Calculated properties

LiCa2TcH6 (Fm-3m), substitutional Fe on the Tc site, 1/4 substitution by DFT-HSE06 (remark: doubtful) => computed largest spacing between adjacent energy levels near the Fermi level 1.641 eV
cuprite copper(I) oxide, substitutional Ge on the Cu site, 6.25% Ge substitution by mBEEF (remark: doubtful) => computed largest spacing between adjacent energy levels near the Fermi level 0.503 eV [observed: undoped Cu2O (cuprite, Pn-3m): band gap = 2.2 eV]
Bi2InSe4I (C2/m), neutral Se vacancy (next to 2 Bi and 1 In), 24-atom cell by DFT-HSE06 => computed largest spacing between adjacent energy levels near the Fermi level 1.235 eV, computed energy separation between the highest filled and lowest empty states 1.235 eV
Ga7P4As3 (Cm) by TPSSh => computed largest spacing between adjacent energy levels near the Fermi level 1.871 eV, computed energy separation between the highest filled and lowest empty states 1.871 eV
zirconium molybdate (P-3m1) by HSE12s => computed largest spacing between adjacent energy levels near the Fermi level 4.865 eV, computed energy separation between the highest filled and lowest empty states 4.865 eV
Sn2Ge2STe3 (R3m), neutral vacant Te site (next to 6 Ge), 32 atoms per supercell by DD-PBE0 => computed largest spacing between adjacent energy levels near the Fermi level 0.496 eV, computed energy separation between the highest filled and lowest empty states 0.496 eV
KLuO2 (P6_3/mmc), neutral H interstitial, 32 atoms per supercell by RS-DDH => computed largest spacing between adjacent energy levels near the Fermi level 4.023 eV, computed energy separation between the highest filled and lowest empty states 1.642 eV, M_tot per cell 1 μB, max. atomic spin moment ms 0.100 μB
Sr2LaTaO6 (P21/c) by HISS => computed largest spacing between adjacent energy levels near the Fermi level 6.117 eV, computed energy separation between the highest filled and lowest empty states 6.117 eV
double perovskite strontium aluminum niobate, substitutional As on the O site, 1/24 substitution by r2SCAN+D3(BJ) => computed largest spacing between adjacent energy levels near the Fermi level 1.737 eV, computed energy separation between the highest filled and lowest empty states 0.000 eV
wolframite-type scandium tantalate by DSH => computed largest spacing between adjacent energy levels near the Fermi level 7.013 eV, computed energy separation between the highest filled and lowest empty states 7.013 eV
Ba2YB2O6Cl (P21/m), neutral Ba vacancy (11-fold site), 48-atom cell by DFT-HSE06 => computed largest spacing between adjacent energy levels near the Fermi level 5.013 eV, computed energy separation between the highest filled and lowest empty states 0.211 eV, M_tot per cell 2 μB, max. atomic spin moment ms 0.436 μB
α-Si3N4 (P31c), Pt substituting for Si (site 1 of 2), 1 in 12 by DFT-HSE06 => computed largest spacing between adjacent energy levels near the Fermi level 1.659 eV, computed energy separation between the highest filled and lowest empty states 1.659 eV [observed: undoped Si3N4 (P31c): optical gap = 5.6 eV (powder, diffuse reflectance edge)]
c-silicon, Re on a lattice site, 1/32 substitution by LC-ωPBE => computed largest spacing between adjacent energy levels near the Fermi level 0.949 eV, computed energy separation between the highest filled and lowest empty states 0.000 eV, M_tot per cell 1 μB, max. atomic spin moment ms 1.040 μB [observed: undoped Si (diamond cubic, Fd-3m): band gap = 1.12 eV (300 K, absorptance spectroscopy with Tauc analysis)]
tetragonal BaTiO3 (P4mm) by DD-r2SCANH => computed largest spacing between adjacent energy levels near the Fermi level 3.675 eV, computed energy separation between the highest filled and lowest empty states 3.675 eV [observed: band gap = 3.26 eV (tetragonal, 298 K)]
Cd3ZnSe4 (Amm2), neutral vacant Se site (next to 2 Cd and 2 Zn), 32 atoms per supercell by B3LYP => computed largest spacing between adjacent energy levels near the Fermi level 1.915 eV, computed energy separation between the highest filled and lowest empty states 1.915 eV
KAgF4 (I4/mcm), neutral Ag vacancy, 24-atom cell by DFT-HSE06 (remark: doubtful) => computed largest spacing between adjacent energy levels near the Fermi level 1.357 eV
Li4H4Zn4C4SeO15 (Cm) by DFT-HSE06 => computed largest spacing between adjacent energy levels near the Fermi level 4.361 eV, computed energy separation between the highest filled and lowest empty states 4.361 eV
Mg2CdZnO4 (Cm) by GW (G0W0 from PBEsol) => computed largest spacing between adjacent energy levels near the Fermi level 2.518 eV, computed energy separation between the highest filled and lowest empty states 2.518 eV
Bi2TiO5 (Cmc2_1), substitutional S on the O site (1-fold site), 1/20 substitution by r2SCAN+D3(BJ) => computed largest spacing between adjacent energy levels near the Fermi level 2.935 eV, computed energy separation between the highest filled and lowest empty states 2.935 eV
InNH5OF4 (P-1), neutral vacant H site (site 3 of 5), 24 atoms per supercell by GW (G0W0 from r2SCAN) (remark: doubtful) => computed largest spacing between adjacent energy levels near the Fermi level 5.497 eV
tetragonal scheelite BVO by rev-vdW-DF2 => computed largest spacing between adjacent energy levels near the Fermi level 2.134 eV, computed energy separation between the highest filled and lowest empty states 2.134 eV
beta-bismuth tantalate, substitutional Lu on the Bi site (site 2 of 2), 1/4 substitution by RS-DDH+SOC => computed largest spacing between adjacent energy levels near the Fermi level 4.207 eV, computed energy separation between the highest filled and lowest empty states 4.207 eV [observed: undoped BiTaO4 (P-1): band gap = 2.77 eV (powder, UV-visible diffuse reflectance)]
Sb2SnSe5 (P1) by r2SCANh => computed largest spacing between adjacent energy levels near the Fermi level 2.147 eV, computed energy separation between the highest filled and lowest empty states 2.147 eV
Cd4SSe3 (Amm2), neutral native S interstitial, 32 atoms per supercell by r2SCAN+D3(BJ)-ATM => computed largest spacing between adjacent energy levels near the Fermi level 1.047 eV, computed energy separation between the highest filled and lowest empty states 1.047 eV
rock-salt indium nitride by TASK => computed largest spacing between adjacent energy levels near the Fermi level 0.851 eV, computed energy separation between the highest filled and lowest empty states 0.851 eV [observed: InN (phase not stated): band gap = 0.7 eV (approximate, revised value)]
SrMg2F6 (P-31m), substitutional Cd on the Mg site, 1/6 substitution by DFT-PBEsol => computed largest spacing between adjacent energy levels near the Fermi level 5.624 eV, computed energy separation between the highest filled and lowest empty states 5.624 eV
RbMgH2F (P4/mmm), substitutional Ba on the Rb site, 1/8 substitution by DFT-HSE06 => computed largest spacing between adjacent energy levels near the Fermi level 3.547 eV, computed energy separation between the highest filled and lowest empty states 0.000 eV
Ga5AlP4Sb2 (Pmm2) by DFT-HSE06 => computed largest spacing between adjacent energy levels near the Fermi level 1.026 eV, computed energy separation between the highest filled and lowest empty states 1.026 eV
melilite-type Sr2MnSi2O7, neutral vacant Si site, 48 atoms per supercell by r2SCAN+rVV10 => computed largest spacing between adjacent energy levels near the Fermi level 1.073 eV, computed energy separation between the highest filled and lowest empty states 0.521 eV
monoclinic BaCO3 (P21/m) by PBE0 => computed largest spacing between adjacent energy levels near the Fermi level 7.034 eV, computed energy separation between the highest filled and lowest empty states 7.034 eV
CaIn2As2O7 (R32), substitutional S on the O site (2-fold site), 14.3% S substitution by HSE12 => computed largest spacing between adjacent energy levels near the Fermi level 3.437 eV, computed energy separation between the highest filled and lowest empty states 3.437 eV
Ag3SbSe3 (R-3), neutral vacant Sb site, 28 atoms per supercell by DFT-PBEsol => computed largest spacing between adjacent energy levels near the Fermi level 0.406 eV, computed energy separation between the highest filled and lowest empty states 0.000 eV